1. Pt2ZrCo2 (I4/mmm): PBE total density of states (TDOS) at E_F 0.778 states/eV per atom, near-E_F spin polarization -42.40 %, maximum site-projected spin moment 1.651 μ_B
2. Zn4Te3Se (P-43m): LDA lowest optical-branch frequency at the BZ center (negative for an imaginary mode) 56.74 cm^-1
3. TiSiO4 (Cmmm): LDA calculated E_g (direct) 1.031 eV
4. AgOsS3 (R3c), +1% equibiaxial strain in (0001): PBE V/N 18.2 A^3/atom
5. Sb2SeTe2 (R3m): PBE+D3(BJ) V/N 29.5 A^3/atom [experiment: Sb2SeTe2 (R-3m): volume 30.32 Å³/atom (302 K, diffraction)]
6. Sn4C3Ge (P3m1), at 2 GPa: LDA density of electronic states g(E) within roughly 0.2 eV on either side of the Fermi level 0.235 states/eV per atom
7. In2PSb (Cm), -1.5% equibiaxial strain in (001): LDA density of electronic states g(E) within roughly 0.2 eV on either side of the Fermi level 0.399 states/eV per atom, strain energy per atom 3.455 meV atom⁻¹, mean biaxial stress (tension positive) -1.612 GPa
8. GaIn3Pt2 (P-4m2), [100] axis strained uniaxially by +2%: PBEsol density of electronic states g(E) within roughly 0.2 eV on either side of the Fermi level 0.415 states/eV per atom
9. Ba2ZrTiO6 (Pmm2), +0.75% uniaxial strain along [001]: PET-MAD-S 1.6 (machine-learned potential) strain energy per atom 0.440 meV atom⁻¹, longitudinal stress in uniaxial tension (+) or compression (−) 1.319 GPa
10. ScCu2InO4 (C2/m), -3% biaxial strain in the (001) plane: LDA cell length a 11.14 angstrom, b-axis lattice constant 3.126 angstrom, c 5.735 angstrom, mass density 5.856 g/cm3, average nearest-neighbor distance 1.861 angstrom, smallest first-neighbour distance of indium 2.126 angstrom
11. Co2Ru6Ho3B6 (Fmmm): PBE cell length a 5.326 angstrom, b-axis lattice constant 9.632 angstrom, c 17.04 angstrom
12. Cd3ZnBe2SSe5 (P3m1): PBE θ_D from elastic constants 238.4 K
13. Ir3RhO8 (Cmmm), +2% equibiaxial strain in (001): MS2 calculated energy band gap 0.00 eV
14. HfSi3C2Ge2 (P3m1): WC density of electronic states g(E) within roughly 0.2 eV on either side of the Fermi level 0.310 states/eV per atom
15. PdPt3Ge4 (Pm), [010] axis strained uniaxially by -2%: r2SCAN V/N 16.3 A^3/atom
16. Cu2Ir (I4/mmm), -1% equibiaxial strain in (110): AM05 V/N 12.3 A^3/atom